First-principles data

When PbSb2O6-type CaSb₂O₆ (112̄0) (5.3 Å thin film) is calculated with PBE, the electron affinity is 4.75 eV.

We ran WC on KO₃Br (112̄0) (space group R3m, rhombohedral) (5.9 Å thin film) and found that its electron affinity is 2.13 eV.

We ran HSE06 on hexagonal-diamond Ge (112̄0) (space group P6₃/mmc, hexagonal) (d_slab = 8.0 Å, hydrogen termination) and found that its electron affinity is 3.00 eV.

When Ga₃As₂Sb (112̄0) (space group P3m1, trigonal) (8.3 Å thin film) is calculated with HSEsol, the electron affinity is 3.86 eV.

When an atomically thin sheet of Bi₂SSeTe (space group R3m, rhombohedral) (2 ML) is calculated with HSE06@PBE (remark: doubtful), the electron affinity is 5.14 eV.

We ran HSE06@PBE on α-Ga₂O₃ (0001) (space group R3̄c, rhombohedral) (9.1 Å thin film) and found that its electron affinity is 3.90 eV. As measured, Ga2O3 (β) has an electron affinity of 4 eV (bulk).

We ran PBE on CuAgS (010) (space group Pnma, orthorhombic) (7.9 Å thin film) and found that its electron affinity is 4.03 eV.

When TiO₂-B (100) (11.5 Å thin film) is calculated with LDA, the electron affinity is 5.00 eV. Experiment gives TiO2 (rutile, P42/mnm) an electron affinity of 3.9 eV (approximate).

We ran PBE+D3(BJ) on an atomically thin sheet of PbMgO₂ (space group P4mm, tetragonal) (4 ML) (remark: doubtful) and found that its electron affinity is 2.73 eV.

We ran HSE06@PBE on Cs₂SeBr₆ (111) (space group Fm3̄m, cubic) (12.3 Å thin film) and found that its electron affinity is 3.93 eV.

When a (001)-oriented surface of altaite (PbTe) (16.1 Å thin film) is calculated with WC, the electron affinity is 3.81 eV. Measurements on PbTe (Fm-3m) find an electron affinity of 4.7 eV.

When an atomically thin sheet of orthorhombic GeSe (number of layers: 1) is calculated with rev-vdW-DF2, the electron affinity is 3.54 eV. In the lab, GeSe (Pnma) shows an electron affinity of 4.27 eV (ionisation energy less the band gap).

We ran PBE0 on the (010) surface of Zn2SiO4 (space group Pbam) (14.0 Å film) and found that its electron affinity is 2.40 eV.

We ran LAK on ordered Sc₀.₂₅In₀.₂₅Al₀.₅N (112̄0) (space group R3̄m, rhombohedral) (6.2 Å thin film) and found that its electron affinity is 4.31 eV.

When the (11-20) surface of Ca2NI (space group R-3m) (7.5 Å film) is calculated with HSE06@PBE, the electron affinity is 1.84 eV.

We ran PBE on the (11-20) surface of ScCdInO4 (space group R3m) (5.1 Å film) and found that its electron affinity is 3.55 eV.